Simulation summary

r²SCAN+D4 predicts that LuOHBr₂ (P1̄) has a net spin moment of 0.00 μ_B/atom. r2SCAN gives Mn₄Cu₃SrO₁₂ (Im3̄) a net spin moment of 0.45 μ_B/atom. r²SCAN+U predicts that FeVF6 (P4/mmm) has a net spin moment of 0.00 μ_B/atom. the learned potential PET-OMATPES, at its own relaxed structure and not DFT's predicts that Co₄LuLi (F4̄3m) has a MLIP-relaxed volume of 13.59 Å³/atom, an E_f (MLIP energies, MLIP-relaxed geometries) of -0.098 eV atom⁻¹ and an energy relative to competing phases from a machine-learning potential at its own optimized geometries of 45 meV per atom. PBE gives AgPt₂Sm₂ (P4/mbm) (remark: 4f moments left out) a net spin moment of 0.00 μ_B/atom. r2SCAN predicts that Ni₃Cr₃SiP₂ (P6̄2m) has a ρ of 6.48 g/cm3, a cohesive energy E_c of 4.53 eV atom⁻¹ and a total DOS at the Fermi energy of 0.535 per eV per atom. Measurements on ZnTe (F-43m) find a density of 5.636 g/cm³ (zincblende) and a cohesive energy of 2.25 eV per atom (298 K). r²SCAN+rVV10 gives zinc telluride (ZnTe) a ρ of 5.70 g/cm3, a decomposition energy (negative if stable) of -363 meV per atom and a cohesive energy E_c of 2.63 eV atom⁻¹. r2SCAN predicts that Pd₃Li₂O₇ (P3) has a net spin moment of 0.00 μ_B/atom. r2SCAN predicts that RhCs₃F₆ (Fm3̄m) has a calculated derivative of the energy gap with respect to ln V of -1.23 eV, a pressure coefficient of the energy gap (dE_g/dp) of 34.3 meV per GPa and a calculated hydrostatic deformation potential of the lowest direct gap (dE_g^dir/dlnV) of -1.52 eV. r2SCAN gives TaO2F (P3121) a net spin moment of 0.00 μ_B/atom. r2SCAN gives In₅RhPm (P4/mmm) a volume of 23.3 Å³/atom. r²SCAN+U gives U₂LiO₆ (R3) a volume of 14.1 Å³/atom. HSE06 gives PbTl₂Te₂ (R3̄m) a calculated direct band gap of 1.02 eV. r²SCAN+U gives VP₂O₇ (P2₁) (remark: the magnetic order is undecided) a maximum local magnetic moment of 0.82 Bohr magnetons and a min(E_non-FM) − E_FM of 0.0 meV per magnetic atom. Experiment gives Fe2SrOS2 (Pmmn) an ordered moment of 3.3 μB (for Fe, 10 K, neutron powder diffraction). r2SCAN gives Fe₂SrOS₂ (Pmmn) a maximum local magnetic moment of 2.92 Bohr magnetons, a saturation magnetization of 0.00 T and a min(E_non-FM) − E_FM of -78 meV per magnetic atom. r2SCAN gives Rh2CoSb (I4/mmm) a formation energy per atom of -0.24 eV atom⁻¹. r²SCAN+rVV10 gives Se₁₈Br₂ (C2) a net spin moment of 0.00 μ_B/atom. As measured, MgHg2 (I4/mmm) has a volume of 21.60 Å³/atom (diffraction). r2SCAN gives MgHg2 (Pnma) a volume of 21.9 Å³/atom. HSE06 predicts that YTlSe₂ (P3̄m1) has a calculated VBM–CBM gap of 1.02 eV. r2SCAN predicts that ZrLiCsF₆ (P6₃22) has a volume of 18.6 Å³/atom. Experimentally, CrPt3 (Cu3Au type, Pm-3m) has a saturation moment per atom of 0.545 μB (0 K, ordered state). Experimentally, CrPt3 (Pm-3m) has an ordered moment of 2.22 μB (for Cr, 300 K, ordered alloy). PBE gives CrPt3 (Pm-3n) a maximum local magnetic moment of 2.56 Bohr magnetons, a saturation magnetization of 0.00 T, an abs(P(E_F)) of 0.0 % and a min(E_non-FM) − E_FM of -105 meV per magnetic atom. r2SCAN predicts that AlLaCaO₄ (I4mm) has a ρ of 5.30 g/cm3, a decomposition energy (negative if stable) of 29 meV per atom and a cohesive energy E_c of 6.47 eV atom⁻¹. r2SCAN gives GdTlNa₂O₄ (Fmmm) a net spin moment of 0.00 μ_B/atom. HSEsol predicts that ZrCl2 (Pnma) has a calculated VBM–CBM gap of 1.05 eV. LDA gives Ta₃C₂N (P6₃/mmc) (compare: mixture) a V_0 (LDA) of 10.64 Å³/atom and a LDA formation energy of -0.968 eV atom⁻¹. r2SCAN gives V₂LiO₄ (C2/m) a ρ of 4.05 g/cm3, a decomposition energy (negative if stable) of 45 meV per atom, a cohesive energy E_c of 5.76 eV atom⁻¹ and a total DOS at the Fermi energy of 0.18 per eV per atom. As measured, Ti3NiS6 (R-3) has a volume of 16.95 Å³/atom (diffraction). r2SCAN predicts that Ti₃NiS₆ (R3̄) has a volume of 17.2 Å³/atom. GW (G0W0@HSE06) gives ZnMoN2 (R3m) (start: HSE06) a calculated VBM–CBM gap of 0.22 eV. r2SCAN predicts that KMn3O6 (P2/m) has a formation energy per atom of -2.03 eV atom⁻¹. r²SCAN+rVV10 predicts that TlAl3Te5 (I212121) has a ρ of 5.20 g/cm3 and a cohesive energy E_c of 3.39 eV atom⁻¹. Measurements on TbNbO4 (C2/c) find a volume of 12.99 Å³/atom (296 K, diffraction). r2SCAN predicts that terbium niobate (TbNbO₄) (Imm2) has a volume of 22.1 Å³/atom. Experimentally, Cu2SiTe3 (cubic or tetragonal) has a density of 5.47 g/cm³ (300 K). r2SCAN gives Cu₂SiTe₃ (C2) a ρ of 5.73 g/cm3 and a cohesive energy E_c of 3.31 eV atom⁻¹.